Calculated properties

Experimentally, GeSe (Pnma) has an electron affinity of 4.27 eV (ionisation energy less the band gap).
Task: estimate the rev-vdW-DF2 result for a sheet of rhombohedral GeSe (1 layer) (remark: doubtful).
Answer: electron affinity 3.96 eV

Measurements on Ta2O5 (phase not stated) find an electron affinity of 3.2 eV.
Task: estimate the DFT-PBEsol result for a (110)-oriented surface of Ta2O5 (Cmmm) (14.9 Å film).
Answer: electron affinity 4.23 eV